DFT results

1. In7P4As3 (space group Cm, monoclinic), (001) biaxial strain, ε = +2.4%: GFN1-xTB (tight binding) atomic volume 28 Å3/atom
2. Al3Nb3C4 (space group P-3m1), at 5 GPa: PET-OMat-S (machine-learned potential) atomic volume 13 Å3/atom
3. ZrHfN2 (space group P-6m2, hexagonal), (0001) biaxial strain, ε = -3.6%: PET-MAD-S 1.6 (machine-learned potential) atomic volume 11 Å3/atom
4. VNb4N5 (space group I4/mmm, tetragonal), (100) biaxial strain, ε = +2%: PBEsol atomic volume 10 Å3/atom
5. Co4Mn2V6C (space group Fd-3m, cubic): PBE atomic volume 12 Å3/atom
6. MnV (space group Pm-3m, cubic): LDA atomic volume 11 Å3/atom [measured: volume 12.19 Å³/atom (diffraction)]
7. Sn4PbSeTe4 (space group I4/mmm, tetragonal), (001) biaxial strain, ε = +2%: LDA atomic volume 31 Å3/atom
8. Ti2BiKO6 (space group I-42m, tetragonal): MACE-MPA-0+D3(BJ) (machine-learned potential) atomic volume 12 Å3/atom
9. ε-InSe (space group P-6m2, hexagonal): PET-OMat-S+D3(BJ) (machine-learned potential) atomic volume 29 Å3/atom
10. Li3P (space group P6/mmm, hexagonal): PBE atomic volume 20 Å3/atom [measured: Li3P (P63/mmc): volume 14.63 Å³/atom (167 K, diffraction)]
11. LiSbSe2 (space group I4_1/amd, tetragonal), (100) biaxial strain, ε = +1.5%: PET-OMat-S+D3(BJ) (machine-learned potential) atomic volume 23 Å3/atom
12. HfZrTi2Si8 (space group Amm2), +2% biaxial strain in the (001) plane: PBEsol atomic volume 15 Å3/atom
13. AlInO3 (space group Cm, monoclinic): MACE-MPA-0 (machine-learned potential) atomic volume 12 Å3/atom
14. AlYO3 (space group R32, rhombohedral), pressure: 8 GPa: PBEsol atomic volume 11 Å3/atom [measured: AlYO3 (P63/mmc) at ambient pressure: volume 12.34 Å³/atom (diffraction)]
15. Al2SeS (space group Pmn2_1, orthorhombic), under uniaxial strain of -1.6% in the [100] direction: PBE atomic volume 25 Å3/atom
16. GaAlP2 (space group P-4m2, tetragonal): WC atomic volume 21 Å3/atom